Simulation summary

Formula	Symmetry	System	Functional	Remark	Formation energy per atom [eV atom⁻¹]	expt.
cubic PbSnW6	Pm-3	superlattice, 1/1 stacking	PET-OMAD-S (machine-learned potential)	-	0.6	-
cubic LaMn4Zr	F-43m	superlattice, 1/1 stacking	SOGGA	doubtful: it includes the strain energy of another functional's geometry	0.1	-
BaSrLa2N2O2	R3m	1 + 1 superlattice	MACE-MPA-0+D3(BJ) (machine-learned potential)	-	-2.1	-
monoclinic AgAuPdSe	C2/m	superlattice, 2/2 stacking	TPSS	doubtful: it includes the strain energy of another functional's geometry	0.0	-
tetragonal CoFeGeSiY	P-4m2	superlattice, 1/1 stacking	r2SCAN	-	-0.6	-
monoclinic LaO8Ta2Y	P2	superlattice, 1/1 stacking	SCAN	doubtful: it includes the strain energy of another functional's geometry	-3.6	-
orthorhombic GeSnY2	Amm2	superlattice, 3/3 stacking	PBEsol	-	-0.9	-
Ga2SSe2	I41md	-	LDA	doubtful: it includes the strain energy of another functional's geometry	-0.6	-
Hf2Ni8AgHg	P-4m2	1 + 1 superlattice	SCAN	doubtful: it includes the strain energy of another functional's geometry	-0.3	-
orthorhombic AuCuGa4In2La2	Pmm2	superlattice, 2/2 stacking	r2SCAN	-	-0.6	-
orthorhombic Ag2Au2Pd	Pmmm	superlattice, 1/1 stacking	HSE06	doubtful: it includes the strain energy of another functional's geometry	-0.1	-
tetragonal NbTlZn2	P4/mmm	-	RPA@r2SCAN	-	0.0	-
hexagonal AlB4Ti	P6/mmm	superlattice, 1/1 stacking	PBEsol	-	-0.5	-
orthorhombic Al3CoRh2	Cmmm	-	PBEsol	-	-0.9	-
orthorhombic perovskite NbO3Rb	-	-	HSE06	-	-2.6	-
orthorhombic Ge4La2PdPt	Amm2	superlattice, 1/1 stacking	AM05	doubtful: it includes the strain energy of another functional's geometry	-0.9	-
tetragonal Bi2Eu2OYb2	I4/mmm	superlattice, 1/1 stacking	r2SCAN	doubtful: it includes the strain energy of another functional's geometry	-1.9	-
CaCoAuSi2	I-4m2	-	PET-OMat-S (machine-learned potential)	-	-0.5	-
rhombohedral Pd3Pt3Ti2	R-3m	superlattice, 1/1 stacking	LDA	doubtful: it includes the strain energy of another functional's geometry	-0.8	-
Hf2ZrScNb4	Cmm2	2 + 2 superlattice	PET-OMat-S (machine-learned potential)	-	0.1	-
YGaCO	P63mc	-	MACE-MPA-0 (machine-learned potential)	-	-1.4	-
D022 Al3Ti	I4/mmm	-	PET-OMat-S (machine-learned potential)	-	-0.4	formation enthalpy = -34 kcal/mol
SrCo2Ga2	Fddd	-	WC	doubtful: it includes the strain energy of another functional's geometry	-0.2	-
tetragonal Nb5RuSi2	P-4m2	-	MACE-MPA-0 (machine-learned potential)	-	-0.4	-
orthorhombic CoCu2Ta	Pmmn	-	r2SCAN	-	0.0	-
Ir4In3Pb3	P2/c	2 + 2 superlattice	PET-OMAD-S (machine-learned potential)	-	0.1	-
PdGa	Pm-3m	-	PBEsol	-	-0.6	PdGa (P213): formation enthalpy = -143 kJ/mol (give or take 0.024, by high-temperature direct synthesis calorimetry)
γ′-Co3Nb	-	-	LDA	doubtful: it includes the strain energy of another functional's geometry	-0.3	Co3Nb (phase not stated): formation enthalpy = -14.1 kcal/mol, or -0.153 eV/atom (298 K)
orthorhombic S3Sr	Aea2	-	LDA	doubtful: it includes the strain energy of another functional's geometry	-1.2	-
tetragonal AlCrV2	P4_2/mmc	-	PBEsol	-	-0.1	-
cubic CoCr2	Fd-3m	-	PET-OMat-S (machine-learned potential)	-	0.3	-
orthorhombic GaOPZn	Pmc2_1	-	BEEF-vdW	doubtful: it includes the strain energy of another functional's geometry	-0.8	-